compound; space group; system; theory; remark; result; measured
rock-salt SnAs; Fm-3m; -; WC; -; "density of electronic states g(E) within roughly 0.2 eV on either side of the Fermi level 0.320 states/eV per atom; Fermi velocity averaged over the Fermi surface 14.82 10⁵ m/s"; -
lithium cyanamide; I4/mmm, #139; uniaxially strained by +1% along [001]; HSE06@PBE; -; calculated band gap Eg 4.85 eV; -
ceria (CeO2); -; ε_biax = -1.5% in the (001) plane; SevenNet-l3i5 (machine-learned potential); -; volume per atom 13.3 Å³/atom; unstrained CeO2 (Fm-3m): volume = 13.18 Å³/atom (298 K, diffraction)
C2TiZr; P4/mmm, #123; -; DFT-PBEsol; -; volume per atom 11.4 Å³/atom; -
zinc-blende GeSn; -; ε_biax = -3% in the (001) plane; PET-OMAD-S (machine-learned potential); -; "strain energy 12.49 meV/atom; ⟨σ∥⟩ (tension positive) -2.315 GPa"; -
Ti2InGe; P63/mmc; -; MACE-MPA-0 (machine-learned potential); -; volume per atom 19.2 Å³/atom; -
NbP2Ta; P-6m2, #187; -; DFT-r2SCAN; -; E_f -1.06 eV atom⁻¹; -
P2Re; P6_3/mmc, #194; -; DFT-r2SCAN; -; volume per atom 15.7 Å³/atom; -
AuCuSc2; P4/mmm, #123; -; DFT-r2SCAN; -; volume per atom 18.3 Å³/atom; -
C2Cs2Pt; P-3m1, #164; -; DFT-HSE06; -; calculated minimum vertical band gap 1.939 eV; -
C2HfSi; P3m1, #156; uniaxially strained by -0.8% along [1-100]; DFT-PBEsol; doubtful; hole eff. mass (directional harmonic avg.) 0.828 m0; -
Al3AsSb2; P3m1, #156; uniaxially strained by +3% along [0001]; HSE06@PBE; -; calculated band gap Eg 0.97 eV; -
Al2B6Ta; R-3m, #166; -; DFT-PBE; -; density of electronic states g(E) within roughly 0.4 eV on either side of the Fermi level 0.157 states/eV per atom; -
xenotime-type lutetium arsenate; -; -; PET-OMAD-S (machine-learned potential); -; "single-crystal elastic constant C44 46.07 GPa; Poisson's ratio (Voigt–Reuss–Hill average) 0.297; longitudinal wave speed cL in a polycrystal 5.369 km s⁻¹; transverse sound velocity vt of the polycrystalline aggregate 2.882 km s⁻¹; Debye temperature from elastic wave velocities 406.9 K"; -
fcc copper; -; -; AM05; -; volume per atom 11.2 Å³/atom; volume = 11.60 Å³/atom (diffraction)
rubidium superoxide; I4/mmm, #139; -; revPBE; -; "density of electronic states g(E) within roughly 0.2 eV on either side of the Fermi level 1.890 states/eV per atom; Fermi velocity averaged over the Fermi surface 1.034 10⁵ m/s"; -
zinc-blende GaAs; F-43m; +0.75% shear strain between [110] and [001]; LDA (VWN); doubtful: the gap is so narrow that the bands may be crossed or inverted; calculated band gap Eg 0.11 eV; unstrained GaAs (zincblende, F-43m): band gap = 1.43 eV
D022 niobium trialuminide; -; -; WC; -; volume per atom 15.7 Å³/atom; -
fcc palladium; -; +1.12% [110]/[001] shear strain; DFT-PBEsol; -; "e-ph coupling constant 0.347; electron mean free path λ (300 K) 7.561 nm"; -
Co3LiNa2O6; C2/m, #12; -; DFT-PBE; -; E_f -1.33 eV atom⁻¹; -
face-centered cubic platinum; -; -; DFT-PBEsol; -; "density of electronic states g(E) within roughly 0.2 eV on either side of the Fermi level 1.778 states/eV per atom; Fermi velocity averaged over the Fermi surface 4.310 10⁵ m/s; isotropic shear modulus μ (Hill approximation) 67.68 GPa; Hill-averaged Young's modulus 188.4 GPa; single-crystal elastic constant C11 360.5 GPa; single-crystal elastic constant C12 255.5 GPa"; shear modulus = 64 GPa (approximate, depends on sample preparation), Young's modulus = 169 GPa (resonance), C11 = 346.7 GPa (cubic, single crystal), C12 = 254 GPa (extrapolated to 0 K)
AlCu2Pt; P-3m1, #164; -; DFT-PBEsol; -; "ρ 10.93 g/cm3; mean distance to the closest neighbouring atom 2.567 Å; lattice parameter a 2.721 Å; cell length c 8.271 Å; mean distance d_avg of the 12 nearest atoms from the Pt site 2.689 Å"; -
hexagonal nickel antimonide; -; -; DFT-r2SCAN; -; Debye temperature from elastic wave velocities 332.8 K; -
rock-salt CaSe; Fm-3m; +1% uniaxial strain along [001]; DFT-PBEsol; -; "isotropic shear modulus μ (Hill approximation) 34.47 GPa; Hill-averaged Young's modulus 84.35 GPa; strain energy 0.733 meV/atom; uniaxial stress (tension positive) 1.092 GPa; Poisson's ratio (Voigt–Reuss–Hill average) 0.224"; -